First-principles data

At the r2SCAN meta-GGA level, the (0 1 0) facet of Cu3VTe2Se2 (space group No. 35) (half a plane of Cu termination above Se, from the bulk band edges) shows an ionization potential of 4.36 eV.
According to r2SCAN meta-GGA, the (3 3 1) facet of cubic HgF2 (F termination above Hg, from the bulk band edges) has an ionization potential of 7.90 eV.
At the HSE06 hybrid DFT level, the (11-20) facet of hexagonal antiperovskite Ba3SbN (space group No. 194) (Ba termination above BaSbN, from the bulk band edges) shows an ionization potential of 2.17 eV.
At the r2SCAN meta-GGA level, the (0 1 0) facet of ordered MgSn0.5Ge0.5N2 (space group No. 31) (Mg2N2 termination above SnGeN, from the bulk band edges) shows an ionization potential of 5.03 eV.
At the HSE06 hybrid DFT level, the (0 0 1) facet of ordered CuGaTe0.5S1.5 (space group No. 5) (S termination above Ga, from the bulk band edges) shows an ionization potential of 6.01 eV.
At the r2SCAN meta-GGA level, the (112) surface of Sr2ZnF6 (space group Cmce) (ending in SrF (out of SrF2) over F, ZnF2, F, SrF2 and F, from the bulk band edges) shows an ionization potential of 7.19 eV.
At the r2SCAN meta-GGA level, the (0 1 0) facet of GaIrS (space group No. 31) (S termination above Ir, from the bulk band edges) shows an ionization potential of 6.60 eV.
At the HSE06 hybrid DFT level, the (100) surface of YMn2O5 (space group Pbam) (ending in 2 O over Y, from the bulk band edges) shows an ionization potential of 6.40 eV.
According to r2SCAN meta-GGA, the (10-11) facet of ordered Ga1.5Al0.5O3 (space group No. 148) (AlO termination above O, from the bulk band edges) has an ionization potential of 7.42 eV.
At the r2SCAN meta-GGA level, the (1 0 -1) facet of BaC2 (space group No. 15) (C termination above Ba, from the bulk band edges) shows an ionization potential of 4.67 eV.
According to HSE06 hybrid DFT, the (1 0 1) facet of orthorhombic perovskite CuSeO3 (O termination above 2 Se, 2 O and 2 O, from the bulk band edges) has an ionization potential of 7.69 eV.
At the HSE06 hybrid DFT level, the (10-17) facet of LiErSe2 (space group No. 166) (half a plane of Li termination above Se, from the bulk band edges) (remark: 4f levels left out) shows an ionization potential of 5.50 eV.
According to r2SCAN+U, the (1 0 0) facet of Bi3FeO7 (space group No. 4) (2 Bi termination above O, from the bulk band edges) has an ionization potential of 4.85 eV.
According to HSE06 hybrid DFT, the (100) surface of Zn4Te3Se (space group P-43m) (ending in half a plane of Zn over TeSe, from the bulk band edges) has an ionization potential of 5.52 eV.
According to r2SCAN meta-GGA, the (11-1) surface of MgWO4 (space group P2/c) (ending in O over O and MgWO2, from the bulk band edges) has an ionization potential of 8.14 eV.
At the HSE06 hybrid DFT level, the (110) surface of K3SbSe3 (space group P213) (ending in Se over K, from the bulk band edges) shows an ionization potential of 5.41 eV.
At the r2SCAN meta-GGA level, the (0 0 1) facet of Sr3Ta2O8 (space group No. 15) (half a plane of Sr termination above O, from the bulk band edges) shows an ionization potential of 5.48 eV.
According to r2SCAN+rVV10, the (1 0 0) facet of Dy2CdS4 (space group No. 227) (half a plane of Cd termination above Dy2S4, from the bulk band edges) (remark: 4f levels left out) has an ionization potential of 6.09 eV.
According to HSE06 hybrid DFT, the (1 0 0) facet of Ti2VO5 (space group No. 15) (O termination above Ti, from the bulk band edges) has an ionization potential of 4.88 eV.
At the HSE06 hybrid DFT level, the (0 1 1) facet of HgC4N3H5Cl2 (space group No. 11) (Cl (out of HCl2) termination above Hg, from the bulk band edges) shows an ionization potential of 7.22 eV.
At the HSE06 hybrid DFT level, the (1 1 -1) facet of ordered CuAlTe1.5S0.5 (space group No. 5) (Al termination above Te, from the bulk band edges) shows an ionization potential of 5.54 eV.
As measured, CaF2 (Fm-3m) has an ionisation energy of 11.96 eV (printed as work function, Fermi energy plus half the gap). At the r2SCAN meta-GGA level, the (1 1 0) facet of fluorite CaF2 (half a plane of CaF2 termination above CaF2, from the bulk band edges) shows an ionization potential of 7.83 eV.
According to HSE06 hybrid DFT, the (1 0 -2) facet of alpha-CaAlF5 (F termination above CaAlF3, from the bulk band edges) has an ionization potential of 9.70 eV.
According to HSE06 hybrid DFT, the (1 0 0) facet of TiV2O4 (space group No. 227) (Ti termination above V2O4, from the bulk band edges) has an ionization potential of 3.84 eV.
According to r2SCAN+rVV10, the (1 0 0) facet of SbOF3 (space group No. 2) (F termination above F and F, from the bulk band edges) has an ionization potential of 10.11 eV.
At the r2SCAN meta-GGA level, the (0 0 1) facet of CuNbO3 (space group No. 14) (half a plane of Cu2O2 termination above 2 O, Nb, Nb, 2 O and Cu2O2, from the bulk band edges) shows an ionization potential of 5.37 eV.
According to HSE06 hybrid DFT, the (0001) facet of Ag3NSeO3 (space group No. 161) (half a plane of Ag termination above 3 O, from the bulk band edges) has an ionization potential of 6.37 eV.
Experiment gives CdS (P63mc) an ionisation energy of 7.26 eV (photoemission). According to r2SCAN+rVV10, the (10-10) facet of hexagonal CdS (CdS termination above CdS, from the bulk band edges) has an ionization potential of 6.35 eV.
At the r2SCAN meta-GGA level, the (100) surface of Y2CrS4 (space group Pca21) (ending in S over 2 S, from the bulk band edges) shows an ionization potential of 4.71 eV.
According to r2SCAN meta-GGA, the (001) surface of BaY2CuO5 (space group Pnma) (ending in Ba over O, from the bulk band edges) has an ionization potential of 3.88 eV.
At the r2SCAN+U level, the (0 0 1) facet of Sr2SnVO6 (space group No. 14) (2 O termination above SnV, from the bulk band edges) shows an ionization potential of 4.88 eV.
At the HSE06 hybrid DFT level, the (1 0 0) facet of Mg6SnO8 (space group No. 225) (Mg2SnO4 termination above O, from the bulk band edges) shows an ionization potential of 6.51 eV.